potassium sulfide (K$_2$S) (P6$_3$/mmc, No. 194) by GW (G₀W₀@LDA) → computed smallest direct gap 3.995 eV
cubic double perovskite Ba$_2$NbO$_6$Y, +1.8% shear, axes [110] and [001] by PBE → computed smallest direct gap 2.919 eV [observed: unstrained Ba2NbO6Y (Fm-3m): band gap 3.8 eV (powder, diffuse reflectance)]
C$_2$SiZr (P3m1, No. 156) by GW (G₀W₀@PBE) → computed smallest direct gap 1.603 eV
Al$_3$AsP$_2$ (P3m1, No. 156), +2.25% shear, axes [11$\bar{2}$0] and [1$\bar{1}$00] by PBE+D3 → computed smallest direct gap 2.311 eV
HfZrS4, sheet, +1.5% biaxial strain in its plane by PBE0@PBE → computed smallest direct gap 3.112 eV
Ba2LaNbO6 (C2/m), +3% uniaxial strain along [001] by HSE06@PBE → computed smallest direct gap 4.997 eV
Hf$_2$O$_5$Sr$_2$Te (I422, No. 97), 4 GPa by rev-vdW-DF2 → computed smallest direct gap 1.809 eV
Ge$_2$MgS$_5$Sn (P3m1, No. 156) by HSE06 → computed smallest direct gap 0.696 eV